DFT results

β-BaZn2As2 (I4/mmm)
functional: r²SCAN
atomic volume: 23.1 Å³/atom
lab value: BaZn2As2 (Pnma): volume = 23.19 Å³/atom (diffraction)

orthorhombic barium indium oxide
functional: HSE06
atomic volume: 17.0 Å³/atom
lab value: volume = 16.97 Å³/atom (diffraction)